Computed values

| formula | symmetry | case | method | remark | result | experiment |
|---|---|---|---|---|---|---|
| orthorhombic Cu3SeF8 | C222, No. 21 | - | DFT-r2SCAN | doubtful | unit-cell edge length b 9.903 angstrom | - |
| triclinic C7H10O5 | P1, No. 1 | - | r2SCAN+rVV10 | - | unit-cell edge length b 5.330 angstrom; density ρ 1.591 g/cm3; average nearest-neighbour interatomic distance 1.118 angstrom | - |
| monoclinic silver indium gallium selenide Ag3InGa2Se6 | C2/m, No. 12 | +3% uniaxial deformation along [100] | DFT-r2SCAN | doubtful: the cells may differ in a second way, such as a distortion that only some of them made, so their differences needn't come from the stated change | unit-cell edge length b 11.38 angstrom; unit-cell edge length c 6.872 angstrom; average nearest-neighbour interatomic distance 2.625 angstrom; d_min(Ag–first shell) 2.636 angstrom; maximum first-shell Ag–neighbour separation r_max 3.007 angstrom; mean transverse normal strain -0.628 % | - |
| C6H2F4O2 | P21/c | - | r2SCAN+D3(BJ) | doubtful | unit-cell edge length b 4.713 angstrom; unit-cell edge length c 9.973 angstrom; d_min(F–first shell) 1.338 angstrom; maximum first-shell F–neighbour separation r_max 1.340 angstrom | - |
| triclinic C7H6N4S | P-1, No. 2 | - | r2SCAN+D3(BJ) | - | unit-cell edge length b 8.579 angstrom; unit-cell edge length c 11.81 angstrom; density ρ 1.544 g/cm3; average nearest-neighbour interatomic distance 1.228 angstrom; d_min(C–first shell) 1.087 angstrom; maximum first-shell C–neighbour separation r_max 1.483 angstrom | - |
| triclinic C16H4F6P2S2 | P-1, No. 2 | - | r2SCAN+D3(BJ) | - | unit-cell edge length b 6.109 angstrom; unit-cell edge length c 16.10 angstrom; density ρ 1.964 g/cm3; average nearest-neighbour interatomic distance 1.338 angstrom | - |
| monoclinic mercurous azide (HgN3) | P21/c, No. 14 | - | HSE06+D3 | doubtful: two programs disagree under rev-vdW-DF2 | unit-cell edge length b 12.53 angstrom; d_min(Hg–first shell) 2.170 angstrom; maximum first-shell Hg–neighbour separation r_max 2.170 angstrom | b = 12.591 Å (diffraction, on the paper's own axes) |
| CH4N2Se | Pmc21 | at 2 GPa | HSE06+D3 | doubtful: two programs disagree under rVV10 | unit-cell edge length b 5.652 angstrom; unit-cell edge length c 6.969 angstrom | - |